According to PET-OMat-S (machine-learned potential), TaNbP2 [Imm2] has a ΔHf of -0.95 eV per atom.
According to DFT-PBEsol, alpha-Si3N4 [No. 159] ((10-10)-plane biaxial strain: -1.5%) has a low-frequency dielectric constant of 8.2. Measurements on unstrained Si3N4 (α, P31c) find a static permittivity of 7.68 (CVD, at 35 GHz, density 3.15 g/cm3).
At the GW (G0W0 from LDA) level, AlBaSiH [No. 156] ((0001)-plane biaxial strain: -0.8%) shows a calculated Eg (direct) of 1.444 eV.
At the EAM (force field) level, AlCu7Ag8 [No. 156] shows a min. optical phonon freq. at Γ (imag. as negative) of 15.51 1/cm.
At the PW91 level, PbSiGe2 [No. 160] (under uniaxial strain of -3% in the [1-100] direction, other dimensions fixed) shows an average DOS within approximately ±0.2 eV of the Fermi level of 0.158 states/eV per atom, an average Fermi velocity of 6.468 10⁵ m/s, an energy difference ΔE with respect to the unstrained lattice of 6.740 meV/atom and a uniaxial normal stress (compression negative) of -2.617 GPa.
According to DFT-PBE, Hf3Si3N8 [Pm] has a mean atomic volume of 13.5 Å³/atom.
At the DFT-PBE level, SrC2-II (-3% axial strain in the [001] direction) shows a mean atomic volume of 19.5 Å³/atom. Experiment gives unstrained SrC2 (C2/c) a volume of 19.25 Å³/atom (diffraction).
At the DFT-PBEsol level, CeFeCoGe2 [I-4m2] (-1% biaxial strain in the (001) plane) shows a calculated band gap of 0.00 eV.
According to PET-OMat-S (machine-learned potential), PdPt2TiSi4 [No. 6] ((001) biaxial strain, ε∥ = -4.5%, ε⊥ = 0) has an energy difference ΔE with respect to the unstrained lattice of 71.33 meV/atom and a direction-averaged in-plane stress σip (positive for tension) of -18.52 GPa.
According to MACE-MPA-0 (machine-learned potential), ZnTe [No. 181] ((0001)-plane biaxial strain: +1.5%) has a min. optical phonon freq. at Γ (imag. as negative) of 45.37 1/cm.
According to DFT-PBEsol, a sheet of HfZrO4 has an average nearest-neighbor distance ⟨dNN⟩ of 2.091 Å, a thickness between the outermost atoms of 1.923 Å, a unit-cell edge length a of 3.230 Å, a b-axis length of 5.595 Å and a mean distance d_avg of the 3 nearest atoms from the O site of 2.098 Å.
According to DFT (LDA), Sn3Pb4Se7 [No. 166] ((0001)-plane biaxial strain: +1%) has an out-of-plane strain ε⊥ for the (0001) orientation of -1.108 %.